As measured, Zn2In2S5 (R3m) has a volume of 22.00 Å³/atom (diffraction).
Task: estimate the BEEF-vdW result for Zn2In2S5 (space group #160).
Answer: atomic volume 23 Å³/atom

Task: estimate the BLYP result for Pd3Si (space group #62).
Answer: atomic volume 16 Å³/atom

In the lab, V (Im-3m) shows a volume of 13.72 Å³/atom (diffraction).
Q: What does SCAN give for body-centered cubic V?
A: The atomic volume is 13 Å³/atom.

In the lab, Ba3V4O13 (C2/c) shows a volume of 16.68 Å³/atom (diffraction).
Q: What does RPBE give for Ba3V4O13 (space group C2/c) (remark: it relaxed far from the starting structure)?
A: The atomic volume is 19 Å³/atom.

Experimentally, Tl2SnS3 (C2/m) has a volume of 27.15 Å³/atom (diffraction).
Q: What does vdW-DF2 give for Tl2SnS3 (space group C2/m)?
A: The atomic volume is 31 Å³/atom.

Q: What does r2SCAN0 give for InCl3 (space group #12)?
A: The atomic volume is 28 Å³/atom.

Q: What does rev-vdW-DF2 give for Heusler Ru2TiSn?
A: The atomic volume is 15 Å³/atom.

Q: What does AM05 give for ε-FeSi (space group P213)?
A: The atomic volume is 11 Å³/atom.

Task: estimate the r2SCANh result for Zr5Ge3 (space group #193).
Answer: atomic volume 20 Å³/atom

Q: What does rVV10 give for K3YF6 (space group P21/c)?
A: The atomic volume is 19 Å³/atom.

Task: estimate the revPBE+D3 result for Pd2TiIn (space group Fm-3m).
Answer: atomic volume 16 Å³/atom

Measurements on AgSbO3 (Fd-3m) find a volume of 13.44 Å³/atom (298 K, diffraction).
Task: estimate the r2SCAN+D4 result for pyrochlore AgSbO3.
Answer: atomic volume 13 Å³/atom

Experiment gives KBaB5O9 (P21/c) a volume of 12.29 Å³/atom (296 K, diffraction).
Task: estimate the PBE0 result for KBaB5O9 (space group #14).
Answer: atomic volume 13 Å³/atom

Experimentally, OsO4 (C2) has a volume of 16.43 Å³/atom (diffraction).
Q: What does RPBE give for OsO4 (space group #15)?
A: The atomic volume is 27 Å³/atom.

Q: What does r2SCAN give for MnPSe3 (space group #148)?
A: The atomic volume is 25 Å³/atom.

When ScNi2 (Fd-3m) is measured, the volume is 13.72 Å³/atom (diffraction).
Task: estimate the PBE result for C15 ScNi2.
Answer: atomic volume 14 Å³/atom

When K2Si4O9 (P63/m) is measured, the volume is 12.00 Å³/atom (diffraction).
Q: What does r2SCAN+D3 give for K2Si4O9 (space group P63/m)?
A: The atomic volume is 12 Å³/atom.

In the lab, SbF3 (Ama2) shows a volume of 16.76 Å³/atom (diffraction).
Q: What does BLYP give for SbF3 (space group Ama2)?
A: The atomic volume is 20 Å³/atom.

Experimentally, NdPt2 (Fd-3m) has a volume of 18.98 Å³/atom (diffraction).
Q: What does rVV10 give for C15 NdPt2?
A: The atomic volume is 20 Å³/atom.

Experiment gives NaSbS2 (P-1) a volume of 23.95 Å³/atom (diffraction).
Q: What does HSE06 give for monoclinic NaSbS2?
A: The atomic volume is 25 Å³/atom.

In the lab, LiOH (P4/nmm) shows a volume of 9.08 Å³/atom (diffraction).
Q: What does r2SCAN0 give for LiOH (space group #129)?
A: The atomic volume is 9 Å³/atom.

As measured, ScPt3 (Pm-3m) has a volume of 15.45 Å³/atom (diffraction).
Q: What does r2SCAN give for L12 ScPt3 (space group Pm-3m)?
A: The atomic volume is 16 Å³/atom.

Q: What does vdW-DF2 give for defect chalcopyrite ZnGa2Se4 (space group #82)?
A: The atomic volume is 27 Å³/atom.

In the lab, TmAs (Fm-3m) shows a volume of 23.28 Å³/atom (diffraction).
Task: estimate the vdW-DF2 result for rock-salt TmAs (space group Fm-3m).
Answer: atomic volume 25 Å³/atom